Simulation summary

Task: estimate the DFT-PBEsol result for MgNaKF4 [I4mm, no. 107] ((001) biaxial strain, ε = -2.4%).
Answer: total energy per atom referenced to zero strain 6.915 meV/atom and average in-plane normal stress (+ tensile, − compressive) -3.191 GPa

Task: estimate the DFT-PBE result for Ba2ZrTiO6 [Pmm2] (at 6 GPa).
Answer: lattice parameter along the a axis 4.090 Å, unit-cell parameter b 8.087 Å, lattice parameter c 4.139 Å, mass per unit volume 6.183 g/cc, mean nearest-neighbour distance 2.134 Å and shortest bond length from O to its first coordination sphere 1.830 Å

Task: estimate the SCAN result for RuFe [Pm-3m] (remark: doubtful).
Answer: formation energy 0.1 eV atom⁻¹

Task: estimate the DFT-PBE result for SnSi3 [R3m, no. 160] (+1.5% uniaxial strain parallel to [0001]).
Answer: volume 24 Å3/atom

Q: What does DFT-PBEsol give for HfTi2CN2 [Imm2, no. 44] (+1% uniaxial strain parallel to [100])?
A: The volume is 10 Å3/atom.

Task: estimate the WC result for Zn2HgMgS4 [P3m1, no. 156] (P3m1 chemical order, 30% hetero-pairs) (remark: doubtful: it includes the strain energy of another functional's geometry).
Answer: energy measured from that of the P3m1 ordering with an unlike-pair fraction of 20% 0.955 meV/atom

Task: estimate the DFT-PBEsol result for KOs2S6 [Fd-3m].
Answer: electronic density of states near the Fermi level (within about 0.4 eV) 0.906 states/eV per atom

Task: estimate the DFT-PBEsol result for Sn3Cu2Ni6Pd [P-3m1, no. 164] ((0001) biaxial strain, ε = -3%).
Answer: volume 13 Å3/atom

Q: What does PBE+D3(BJ)-ATM give for SiC [I-4m2, no. 119] ((001) biaxial strain, ε = +2%)?
A: The electronic density of states near the Fermi level (within about 0.2 eV) is 0.249 states/eV per atom and the average in-plane normal stress (+ tensile, − compressive) is 3.293 GPa.

Measurements on Ga4PAs3 (alloy, F-43m) find a band gap of 1.72 eV (film, photoluminescence).
Task: estimate the hybrid DFT (HSE06) result for Ga4PAs3 [P3m1, no. 156].
Answer: calculated E_g (direct) 1.314 eV

Q: What does PBE+D3(BJ) give for a sheet of Sb2Te3?
A: The effective mass of electrons is 0.11 m_e.

Task: estimate the PBE+D3(BJ) result for ReSnS2Se2 [P3m1, no. 156].
Answer: volume 21 Å3/atom

Q: What does DFT-PBE give for VNbN2 [Pmm2, no. 25]?
A: The formation energy is -1.1 eV atom⁻¹.

Q: What does r2SCAN+D3(BJ) give for cubic TiSrO3 [Pm-3m, no. 221] (uniaxial ε_[001] = +3%, ε_⊥ = 0)?
A: The lowest optical-branch frequency at the BZ center (negative for an imaginary mode) is -219.5 1/cm.

Q: What does GLLB-SC give for hexagonal K3Sb?
A: The effective mass of electrons is 0.25 m_e.

Task: estimate the PBE+U result for EuGa2Se4 [Cccm].
Answer: lattice parameter along the a axis 6.351 Å, unit-cell parameter b 11.01 Å and lattice parameter c 11.07 Å

Task: estimate the DFT-PBE result for ZrHfO4 [P-4m2, no. 115] (+0.8% uniaxial strain parallel to [110]).
Answer: calculated E_g (direct) 4.421 eV

Q: What does r2SCAN+D3(BJ)-ATM give for AlBNAs [P-6m2] (remark: doubtful: it relaxed to a cell whose proportions differ from the given one's by over 8%)?
A: The effective mass of electrons is 0.12 m_e.

Q: What does WC give for InCuFeMo [P4mm, no. 99]?
A: The electronic density of states near the Fermi level (within about 0.2 eV) is 0.800 states/eV per atom, the ⟨v_F⟩ is 2.946 10⁵ m/s, the degree of spin polarisation around E_F is -10.63 % and the maximum local spin moment is 2.170 μB.

Task: estimate the DFT-PBEsol result for hexagonal MnPtGa [P63/mmc] (no spin) (remark: doubtful: it includes the strain energy of another functional's geometry).
Answer: ΔE vs. FM start 1013 meV per Mn atom

Task: estimate the DFT-PBE result for FeSb3 skutterudite.
Answer: electronic density of states near the Fermi level (within about 0.4 eV) 0.688 states/eV per atom, degree of spin polarisation around E_F -70.05 % and maximum local spin moment 1.056 μB

Q: What does DFT-PBEsol give for Al3SbAs2 [I-4m2, no. 119]?
A: The lowest optical-branch frequency at the BZ center (negative for an imaginary mode) is 67.94 1/cm.

Q: What does DFT (r2SCAN) give for BaSrTi2O6 [P4/mmm] (-1.2% uniaxial strain along [100])?
A: The lattice parameter c is 3.960 Å, the mass per unit volume is 5.645 g/cc, the mean nearest-neighbour distance is 2.129 Å, the shortest bond length from Ba to its first coordination sphere is 2.762 Å, the longest Ba–neighbour distance in the first coordination sphere is 2.812 Å and the average transverse strain is 0.280 %.

Task: estimate the DFT-PBE result for GaCuCs2Cl6 [Fm-3m, no. 225].
Answer: volume 26 Å3/atom